Simulation summary

Formula, Symmetry, Case, measured, Functional, Remark, Computed bandgap energy [eV]
trigonal ordered Mg₀.₂₅Zn₀.₇₅O, No. 156, "ε_biax = +3% in the (0001) plane, all other strains zero", "Mg0.25Zn0.75O (alloy, wurtzite, P63mc): band gap = 3.8 eV (film, 300 K, optical absorption)", PBE+D3(BJ), -, 1.05
monoclinic Ge₂Sb₂S₂Te₃, No. 8, P = 2 GPa, -, r2SCAN meta-GGA, doubtful: the gap is so narrow that the bands may be crossed or inverted, 0.12
Sc2GaAlS6, R3, -, -, B3LYP, -, 2.88
Ba2LaTaS6, Fm-3m, at 4 GPa, -, PBE0@PBE, -, 2.16
orthorhombic InGa₂As₃, No. 44, P = 2 GPa, -, HSE06 hybrid DFT, -, 1.16
In4SeS3, P-3m1, "+2% biaxial strain in the (0001) plane, other dimensions held", -, r²SCAN+D3(BJ), -, 0.87
Rb2AgSbCl6, Fm-3m, on the lattice of Cs2AgSbCl6, -, DFT (PBE), -, 1.37
hexagonal SiP₂O₇, No. 176, initial space group P63/m, -, HSE06@PBE, -, 8.13
tetragonal PbAl₂TiO₆, No. 123, P = 10 GPa, -, DFT (PBE), -, 0.50
dhcp Al, -, "ε_biax = +3% in the (0001) plane, all other strains zero", "unstrained Al (phase not stated): band gap = 0 eV (a metal, no gap)", PW91, -, 0.00
cubic Au₄OS, No. 215, -, -, DFT (PBEsol), doubtful, 1.08
monoclinic ordered Al₀.₅In₁.₅O₃, No. 8, -, -, r²SCAN+D3(BJ), -, 1.73
monoclinic In₂GaAlO₆, No. 8, -, -, DFT (PBE), -, 1.30
HfMn2, P63/mmc, -, -, DFT (PBE), -, 0.00
Si5CGe4, Imm2, +1% biaxial strain in the (001) plane, -, DFT (PBEsol), -, 0.00
orthorhombic HfSiO₄, No. 65, +0.75% uniaxial deformation along [001], unstrained HfSiO4 (amorphous): band gap = 6.0 eV, HSE06@PBE, -, 3.73
Zn2SSe, P3m1, +2% biaxial strain in the (0001) plane, -, DFT (PBE), -, 1.49
orthorhombic WMo₅C₆, No. 38, -, -, DFT (PBE), -, 0.00
tetragonal BaCaPb₂O₆, No. 123, cell parameters taken from BaCaHf₂O₆, -, r2SCAN meta-GGA, -, 0.00
monoclinic WSi₃O₈, No. 5, -, -, HSE06@PBE, "doubtful: a missing or small moment may come from starting with too little spin, or none", 2.66
tetragonal Nb₂CN, No. 129, -, -, revPBE, -, 0.00
tetragonal Ba₂TiSnO₆, No. 123, P = 5 GPa, -, DFT (PBEsol), -, 1.96
BiVC2, P63mc, -2.4% biaxial strain in the (0001) plane, -, PBE+D3(BJ), -, 0.17
Li4InVO6, Cm, -, -, PBE0, -, 4.81
SbVC₂, -, "two-dimensional crystal, -1.2% equibiaxial in-plane strain", -, HSE06 hybrid DFT, -, 0.90
tetragonal BaSrZrNbO₆, No. 99, -1.2% (100) biaxial strain, -, DFT (PBE), -, 0.00
tetragonal TiNiZn₂, No. 123, -, -, DFT (PBEsol), -, 0.00
cubic Mg₂TiO₄, No. 227, cell parameters taken from Mg₂SiO₄, -, r2SCAN meta-GGA, -, 5.26
monoclinic SnReS₄, No. 10, -, -, rVV10, -, 0.00
HfSSe, -, "two-dimensional crystal, +2.4% equibiaxial in-plane strain", -, HSE06@PBE, -, 1.88
tetragonal Pd₃P, No. 82, -, "Pd3P (Fe3C type, oP16, Pnma): band gap = 0 eV (a metal, no gap)", DFT-LDA, -, 0.00
hexagonal Y₃NiAlS₇, No. 173, magnetic moments reversed on every other (0001) plane, -, HSE06 hybrid DFT, -, 2.71